Calculated properties

ordered MoSn1.5Si0.5 (Fmm2) by GGA-PBEsol -> atomic volume 19.0 Å³ per atom
trigermanium tetranitride (Ge3N4) (P31c), uniaxial [11-20] strain of +1.2% by GGA-PBEsol -> minimum optical phonon frequency ω_min at the Γ point (imaginary modes negative) 111.5 1/cm, mean electronic dielectric constant ε∞ 5.218, orientationally averaged refractive index in the long-wavelength limit 2.284; vs measured: unstrained Ge3N4 (Fd-3m): refractive index = 2.4 (Brillouin scattering combined with laser ultrasonics)
Mg3Ca (I4/mmm) by r²SCAN -> mass per unit volume 1.742 g/cm³, mean NN distance 3.334 Å, length of lattice vector a 4.762 Å, c 19.00 Å, ⟨d⟩ from the Ca site to its 14 NNs 3.557 Å
CsScCdBr6 (P312) by DFT-LDA (remark: doubtful) -> hole effective mass mh* harmonically averaged over directions 2.659 m₀
Sn2HfSiO6 (R3) by rVV10 -> calculated VBM–CBM gap 2.07 eV
In3GaAlN5 (R3m) by evGW0@r²SCAN -> calculated VBM–CBM gap 0.97 eV
Sc3WRu4 (P4/mmm) by DFT-LDA -> atomic volume 15.2 Å³ per atom
ScTlSnBr6 (P312), uniaxial [1-100] strain of -0.75% by r²SCAN -> calculated VBM–CBM gap 2.71 eV
Ba2ZnAl7 (P-4m2) by HSE -> incompressibility 54 GPa
palladium(IV) fluoride (PdF4) (Fdd2), +2.4% (001) biaxial strain, out-of-plane dimension fixed by GGA-PBEsol (remark: doubtful) -> mean electronic dielectric constant ε∞ 5.098, orientationally averaged refractive index in the long-wavelength limit 2.258
PdAlF6 (C2/m) by r²SCAN+rVV10 -> minimum optical phonon frequency ω_min at the Γ point (imaginary modes negative) 98.43 1/cm
Hf2V3Mn (R-3m) by optPBE-vdW (remark: without LO-TO splitting) -> highest Γ-point phonon frequency 316 1/cm